Simulation summary

MgCdZnO3 (space group P-3m1, No. 164), under uniaxial strain of -3% in the [0001] direction / r2SCAN / cell length a: 3.123 Å / lattice parameter c: 14.94 Å / volumetric mass density: 6.580 g/cm3 / mean nearest-neighbour distance: 2.159 Å / minimum first-shell distance around Mg: 2.122 Å / longest Mg bond length in the first coordination shell: 2.131 Å
antiperovskite La3InO / r2SCAN / cell length a: 5.086 Å / volumetric mass density: 6.912 g/cm3 / mean nearest-neighbour distance: 2.754 Å / minimum first-shell distance around In: 3.596 Å / longest In bond length in the first coordination shell: 3.596 Å; vs measured: a = 5.19 Å (powder)
Y2GeS (space group R-3m, No. 166) / PBEsol / cell length a: 3.984 Å / lattice parameter c: 19.66 Å / volumetric mass density: 5.207 g/cm3 / mean nearest-neighbour distance: 2.820 Å
CdSnZn2Te4 (space group C2/m, No. 12), (010) biaxial strain, ε = +1% / r2SCAN / cell length a: 14.21 Å / unit-cell edge length b: 4.182 Å / lattice parameter c: 7.333 Å / volumetric mass density: 6.752 g/cm3 / mean nearest-neighbour distance: 2.926 Å / minimum first-shell distance around Sn: 3.104 Å
Cu2HgSiS4 (space group Pc, No. 7) / HSE06 / cell length a: 6.303 Å / unit-cell edge length b: 6.604 Å / lattice parameter c: 9.815 Å / volumetric mass density: 5.122 g/cm3 / mean nearest-neighbour distance: 2.234 Å / lattice parameter β (conventional cell): 129.8 °; vs measured: Cu2HgSiS4 (wurtz-stannite, Pmn21): density = 5.218 g/cm³ (300 K, X-ray)
alpha-elemental tin (space group Fd-3m, No. 227) / r2SCAN / cell length a: 6.567 Å / volumetric mass density: 5.569 g/cm3 / mean nearest-neighbour distance: 2.844 Å / mean interatomic distance between tin and its 4 nearest neighbouring atoms: 2.844 Å; vs measured: a = 6.489 Å (α, diamond, below 13 C), density = 5.75 g/cm³ (grey tin, 293 K)
Ba2Au2Sn (space group Immm, No. 71), (100) biaxial strain, ε = -3% / r2SCAN / cell length a: 4.980 Å / unit-cell edge length b: 6.375 Å / lattice parameter c: 9.313 Å / volumetric mass density: 8.843 g/cm3 / mean nearest-neighbour distance: 3.056 Å / minimum first-shell distance around Ba: 3.278 Å
AgSbS (space group C2/m, No. 12), at 4.5 gigapascals / r2SCAN / cell length a: 7.097 Å / unit-cell edge length b: 4.354 Å / lattice parameter c: 8.540 Å / volumetric mass density: 6.588 g/cm3 / mean nearest-neighbour distance: 2.489 Å / minimum first-shell distance around Sb: 2.489 Å
monoclinic wolframite scandium orthoniobate, under uniaxial strain of -2% in the [001] direction / r2SCAN / cell length a: 4.866 Å / unit-cell edge length b: 5.706 Å / lattice parameter c: 4.991 Å / volumetric mass density: 4.838 g/cm3 / mean nearest-neighbour distance: 1.937 Å / minimum first-shell distance around O: 1.880 Å
β-hafnium nitride bromide / r2SCAN+D3(BJ) / cell length a: 3.604 Å / lattice parameter c: 29.34 Å / volumetric mass density: 8.224 g/cm3 / mean nearest-neighbour distance: 2.372 Å / mean interatomic distance between hafnium and its 4 nearest neighbouring atoms: 2.131 Å; vs measured: a = 3.61, c = 29.294 Å (single crystal, single-crystal X-ray diffraction)
Cd5S4Se (space group Cm, No. 8), under uniaxial strain of +4.5% in the [010] direction / HSE06 / cell length a: 13.87 Å / unit-cell edge length b: 4.387 Å / lattice parameter c: 10.18 Å / volumetric mass density: 4.833 g/cm3 / mean nearest-neighbour distance: 2.563 Å / minimum first-shell distance around S: 2.550 Å
orthorhombic SiS2 (space group Ibam) / r2SCAN+D3(BJ) / cell length a: 5.488 Å / unit-cell edge length b: 9.582 Å / lattice parameter c: 5.512 Å / volumetric mass density: 2.113 g/cm3 / mean nearest-neighbour distance: 2.128 Å; vs measured: a = 5.564 Å (structure determination, on the paper's own axes), density = 2020 kg/m³ (298 K)
cobalt phosphosulphide (CoPS) (space group Pmn2_1, No. 31), under uniaxial strain of -2% in the [100] direction / HSE06 / cell length a: 3.300 Å / unit-cell edge length b: 4.451 Å / lattice parameter c: 5.383 Å / volumetric mass density: 5.123 g/cm3 / mean nearest-neighbour distance: 2.172 Å / minimum first-shell distance around P: 2.151 Å; vs measured: unstrained CoPS (pyrite-type derivative, tetragonal): density = 5.08 g/cm³ (298 K, X-ray density)
stannite copper zinc tin sulfide / r2SCAN / cell length a: 5.405 Å / lattice parameter c: 10.85 Å / volumetric mass density: 4.604 g/cm3 / mean nearest-neighbour distance: 2.320 Å; vs measured: a = 5.427, c = 10.848 Å (kesterite, powder, X-ray diffraction), density = 4.54 g/cm³ (kesterite, powder, measured density, not X-ray, direct density measurement)
scheelite-type potassium tetraoxotechnetate(VII) / PBEsol / cell length a: 5.654 Å / lattice parameter c: 12.59 Å / volumetric mass density: 3.316 g/cm3 / mean nearest-neighbour distance: 1.890 Å; vs measured: a = 5.63, c = 12.867 Å
Mg3ZnSeTe3 (space group Cm, No. 8), (100) biaxial strain, ε = +0.75% / HSE06 / cell length a: 14.62 Å / unit-cell edge length b: 4.455 Å / lattice parameter c: 7.722 Å / volumetric mass density: 4.022 g/cm3 / mean nearest-neighbour distance: 2.652 Å / minimum first-shell distance around Se: 2.535 Å